When MnFeCo6B4 in Amm2 is calculated with GGA-PBEsol, the magnetic moment is 0.8 μB/atom.
When MgGeN2 (magnesium germanium nitride) in I-42d (-2.4% biaxial strain parallel to (110)) is calculated with r²SCAN, the lattice constant a is 4.666 Å, the lattice constant c is 8.371 Å, the density is 4.558 g/cm³, the mean distance to the nearest neighbour is 1.902 Å, the shortest distance from Mg to its first shell of neighbours is 2.049 Å and the longest distance from Mg to its first shell of neighbours is 2.073 Å. As measured, unstrained MgGeN2 (Pna21) has a density of 4.41 g/cm³ (X-ray density, X-ray powder diffraction).
We ran PET-OMAD-S (machine-learned potential) on Zn4CdS5 in I-4m2 and found that its formation energy is -0.8 eV/atom.
When FeMn4Ge3 in P4/mmm is calculated with HSEsol, the calculated band gap is 0.0 eV.
We ran HSE06+BSE on Zn2HfSiO6 in R3 and found that its refractive index at 589 nm with excitons is 2.017.
When ordered Hf1.5Ti2.5In in C2 is calculated with optB88-vdW, the density of states within about 0.4 eV of the Fermi level is 1.272 states/eV per atom.
When LaCoNiP2 in I-4m2 is calculated with PET-OMat-S (machine-learned potential), the shear modulus (Hill average) is 41.53 GPa, the Young's modulus (Hill average) is 110.6 GPa, the elastic constant C11 is 210.5 GPa, the elastic constant C12 is 58.31 GPa, the elastic constant C13 is 90.85 GPa and the elastic constant C33 is 113.3 GPa.
We ran GGA-PBEsol on ScPd2In2 in P-3m1 and found that its density of states within about 0.2 eV of the Fermi level is 0.361 states/eV per atom, its shear modulus (Hill average) is 45.41 GPa, its Young's modulus (Hill average) is 119.8 GPa, its elastic constant C11 is 165.1 GPa, its elastic constant C12 is 85.39 GPa and its elastic constant C13 is 64.56 GPa.
We ran r2SCAN+rVV10 on tetragonal scheelite BVO in I4_1/a (+1.5% biaxial strain parallel to (110)) and found that its energy relative to the unstrained cell is 3.743 meV/atom and its mean in-plane stress, positive in tension is 3.118 GPa.
When LiTiRhSi in F-43m is calculated with PET-OMAD-S+D3(BJ) (machine-learned potential), the shear modulus (Hill average) is 80.85 GPa, the Young's modulus (Hill average) is 209.1 GPa, the elastic constant C11 is 224.0 GPa, the elastic constant C12 is 140.4 GPa, the elastic constant C44 is 125.5 GPa and the Poisson's ratio (Hill average) is 0.293.
We ran HSE on CaSn2Te3 in P-3m1 and found that its density is 5.597 g/cm³, its mean distance to the nearest neighbour is 3.191 Å, its lattice constant a is 4.513 Å, its lattice constant c is 11.11 Å and its mean distance from the Te site to its 6 nearest neighbours is 3.196 Å.
When chalcopyrite CuInSe2 in I-42d is calculated with B1WC, the calculated band gap is 0.7 eV. As measured, it has a band gap of 1.04 eV (chalcopyrite, 300 K).
We ran r²SCAN on Si7C5 in P31m and found that its Vickers hardness (empirical estimate) is 23.83 GPa, its longitudinal speed of sound in a polycrystal is 11.46 km/s, its transverse speed of sound in a polycrystal is 7.205 km/s and its elastic Debye temperature is 1041 K.
When In2AlP2As in P3m1 is calculated with HSE, the calculated band gap is 1.8 eV.
We ran HSE on Ta3ZrC4 in Pmmm and found that its density of states within about 0.2 eV of the Fermi level is 0.266 states/eV per atom, its shear modulus (Hill average) is 234.2 GPa, its Young's modulus (Hill average) is 565.1 GPa, its Poisson's ratio (Hill average) is 0.207, its longitudinal speed of sound in a polycrystal is 7.143 km/s and its transverse speed of sound in a polycrystal is 4.343 km/s.
We ran PET-OMat-S (machine-learned potential) on chalcopyrite cadmium tin arsenide in I-42d (-1.5% biaxial strain parallel to (100)) and found that its energy relative to the unstrained cell is 2.332 meV/atom and its mean in-plane stress, positive in tension is -0.915 GPa.
When cubic perovskite caesium tantalate is calculated with GGA-PBEsol, the volume is 14 Å³/atom.
When Lu2PdAg in P4/mmm is calculated with HSE (remark: without LO-TO splitting), the highest zone-center phonon is 126 cm-1.
When Sb2SnSe5 in P1 (-1.6% biaxial strain parallel to (001)) is calculated with evGW@r2SCAN, the calculated band gap is 2.5 eV.
When Ca4H3F5 in P-43m is calculated with GGA-PBEsol, the formation energy is -2.7 eV/atom.
We ran HISS on ordered Al0.4In0.2Ga0.4As in Cm and found that its electron effective mass is 0.11 m_e.
When ordered AuCd0.5Zn0.5 in P4/mmm is calculated with HSE (remark: without LO-TO splitting), the highest zone-center phonon is 147 cm-1.
When FeSi-type PtAl is calculated with TM, the calculated band gap is 0.0 eV. Experiment gives it a band gap of 0 eV (a metal, no gap).
When ZrRh2Li in P4/mmm (shear strain of +2.4% between the [110] and [001] directions) is calculated with HSE12, the density of states within about 0.2 eV of the Fermi level is 0.323 states/eV per atom, the mean Fermi velocity is 7.075 10⁵ m/s, the energy relative to the unstrained cell is 1.671 meV/atom and the shear stress is 1.551 GPa.